| formula | symmetry | case | observed | theory | remark | result |
|---|---|---|---|---|---|---|
| CuB2O4 | I-42d | - | refractive index 1.75 (at 589 nm), size of the birefringence 0.0031 (at 800 nm, 293 K, static birefringence at the 1.55 eV probe energy) | RPBE | of the electrons alone, at long wavelengths | refractive index n 2.24; refractive index anisotropy (Δn) 0.175 |
| monoclinic double perovskite Sr2InNbO6 | - | - | - | B3LYP | of the electrons alone, at long wavelengths | refractive index n 2.03; refractive index anisotropy (Δn) 0.00799 |
| rock-salt sodium fluoride | Fm-3m, cubic | - | refractive index 1.326 (single crystal, at 589 nm, 298 K) | r2SCAN0 | of the electrons alone, at long wavelengths | refractive index n 1.32; refractive index anisotropy (Δn) 0.000 |
| halite (sodium chloride) | - | on the r2SCAN structure | refractive index 1.5443 (halite, at 589 nm, 291 K) | r2SCAN with independent particles and HSE06's gap, at long wavelengths | - | refractive index n 1.58; refractive index anisotropy (Δn) 0.000 |
| seligmannite (PbCuAsS3) | - | - | - | PBE0 | of the electrons alone, at long wavelengths | refractive index n 2.67; refractive index anisotropy (Δn) 0.135 |
| KDP-type ammonium dihydrogen arsenate | - | - | refractive index 1.5754 (at 300 nm, along c) | DFT (r2SCAN) | of the electrons alone, at long wavelengths | refractive index n 1.57; refractive index anisotropy (Δn) 0.0878 |
| trigonal lithium niobate | - | on the r2SCAN structure | refractive index 2.21 (at 1550 nm), size of the birefringence 0.09 (single crystal, at 589 nm) | r2SCAN with independent particles and G0W0's gap, at long wavelengths | - | refractive index n 2.13; refractive index anisotropy (Δn) 0.0938 |
| corundum-type chromia | - | on the r2SCAN+U structure | refractive index 2.55 (hexagonal) | DFT (PBEsol) | on the structure from r²SCAN+U, of the electrons alone, at long wavelengths | refractive index n 3.26; refractive index anisotropy (Δn) 0.0919 |
| t-selenium | - | - | refractive index 2.737 (trigonal, class 32, single crystal, at 1150 nm, in the basal plane), size of the birefringence 1.04 (trigonal) | HSEsol | of the electrons alone, at long wavelengths | refractive index n 2.95; refractive index anisotropy (Δn) 0.683 |
| tetragonal scheelite BiVO4 | I41/a | - | BiVO4 (phase not stated): refractive index 2.45 (at 670 nm, mean index) | revPBE | of the electrons alone, at long wavelengths | refractive index n 2.62; refractive index anisotropy (Δn) 0.217 |
| wolframite-type MnMoO4 | P2/c | on the r2SCAN+U structure | MnMoO4 (C2/m): refractive index 2.11 (mean index, strongly birefringent) | hybrid DFT (HSE06) | on the structure from r²SCAN+U, of the electrons alone, at long wavelengths | refractive index n 2.35; refractive index anisotropy (Δn) 0.223 |
| LaPO4 | P21/c | - | refractive index 1.84 (monazite, at 589 nm, greatest principal value) | HSEsol | of the electrons alone, at long wavelengths | refractive index n 1.79; refractive index anisotropy (Δn) 0.0562 |
| lithium tetraborate | I41cd, tetragonal | - | refractive index 1.552 (at 633 nm, along c), size of the birefringence 0.055 (at 1014 nm) | r2SCANh | of the electrons alone, at long wavelengths | refractive index n 1.57; refractive index anisotropy (Δn) 0.0514 |
| monoclinic neodymium dititanate | P21, monoclinic | - | - | revPBE+D3 | of the electrons alone, at long wavelengths | refractive index n 2.34; refractive index anisotropy (Δn) 0.118 |
| chalcopyrite AgGaS2 | I-42d | on the r2SCAN structure | refractive index 2.4 (chalcopyrite, mid-infrared) | r2SCAN with independent particles and G0W0's gap, at long wavelengths | - | refractive index n 2.41 |
| cubic double perovskite barium zinc tungstate | - | on the r2SCAN structure | - | r2SCAN with independent particles and HSE06's gap, at 589 nm | - | refractive index n 2.19; refractive index anisotropy (Δn) 0.000 |
| BiCu3O2(SeO3)2Cl | Pmmn, orthorhombic | on the r2SCAN+D4 structure | - | hybrid DFT (HSE06) | on the structure from r²SCAN+D4, of the electrons alone, at long wavelengths | refractive index n 1.99; refractive index anisotropy (Δn) 0.0918 |
| cubic double perovskite barium magnesium tungstate | - | - | - | revPBE | of the electrons alone, at long wavelengths | refractive index n 2.11; refractive index anisotropy (Δn) 0.000 |
| rock-salt calcium sulfide | - | on the r2SCAN structure | - | r2SCAN with independent particles and HSE06's gap, at 589 nm | - | refractive index n 2.20; refractive index anisotropy (Δn) 0.000 |
| RTA (rubidium titanyl arsenate) | - | - | refractive index 1.8379 (at 633 nm, middle principal value), size of the birefringence 0.0782 (at 1064 nm) | HSEsol | of the electrons alone, at long wavelengths | refractive index n 1.82; refractive index anisotropy (Δn) 0.0887 |
| lithium molybdate | R-3, rhombohedral | - | - | PBE+D3 | of the electrons alone, at long wavelengths | refractive index n 1.70; refractive index anisotropy (Δn) 0.00414 |
| chalcopyrite ZnSiP2 | I-42d | - | refractive index 3.06 (at 900 nm, in the basal plane, 300 K), size of the birefringence 0.0065 (at 2066 nm, 77 K) | hybrid DFT (HSE06) | of the electrons alone, at long wavelengths | refractive index n 2.98; refractive index anisotropy (Δn) 0.00664 |
| M-fergusonite samarium niobate | - | - | - | hybrid DFT (HSE06) | of the electrons alone, at long wavelengths | refractive index n 2.05; refractive index anisotropy (Δn) 0.0996 |
| rock-salt rubidium bromide | Fm-3m, cubic | on the r2SCAN+rVV10 structure | refractive index 1.553 (powder, at 589 nm, grain immersion in white light) | DFT (PBEsol) | on the structure from r²SCAN+rVV10, of the electrons alone, at long wavelengths | refractive index n 1.61; refractive index anisotropy (Δn) 0.000 |
| rock-salt NaBr | Fm-3m | - | refractive index 1.641 (at 589 nm, 298 K) | hybrid DFT (HSE06) | of the electrons alone, at long wavelengths | refractive index n 1.64; refractive index anisotropy (Δn) 0.000 |
| wulfenite (PbMoO4) | I41/a | - | refractive index 2.26 (at 633 nm, lower of two principal indices), size of the birefringence 0.121 (wulfenite, at 589 nm, uniaxial negative) | hybrid DFT (HSE06) | of the electrons alone, at long wavelengths | refractive index n 2.12; refractive index anisotropy (Δn) 0.0717 |
| rhombohedral neodymium aluminate | - | - | - | DFT (r2SCAN) | of the electrons alone, at long wavelengths | refractive index n 2.06; refractive index anisotropy (Δn) 0.0278 |
| cubic double perovskite strontium aluminum niobate | - | - | - | revPBE+D3 | of the electrons alone, at long wavelengths | refractive index n 2.14; refractive index anisotropy (Δn) 0.000 |
| (NH4)6Sb4(SO4)3F12 | P3, trigonal | - | - | DFT (PBEsol) | of the electrons alone, at long wavelengths | refractive index n 1.63; refractive index anisotropy (Δn) 0.0206 |
| gahnite (zinc aluminate) | - | - | refractive index 1.805 (gahnite (spinel), at 589 nm, natural mineral) | DFT-LDA | of the electrons alone, at long wavelengths | refractive index n 1.85; refractive index anisotropy (Δn) 0.000 |
| chalcopyrite zinc germanium phosphide | I-42d, tetragonal | on the r2SCAN structure | refractive index 3.09 (chalcopyrite), size of the birefringence 0.04 (at 10600 nm) | DFT (PBEsol) | on the structure from r²SCAN, of the electrons alone, at long wavelengths | refractive index n 3.51; refractive index anisotropy (Δn) 0.0467 |
| bixbyite In2O3 | Ia-3 | - | refractive index 2.093 (at 589.3 nm, minimum-deviation prism) | revPBE+D3 | of the electrons alone, at long wavelengths | refractive index n 2.20; refractive index anisotropy (Δn) 0.000 |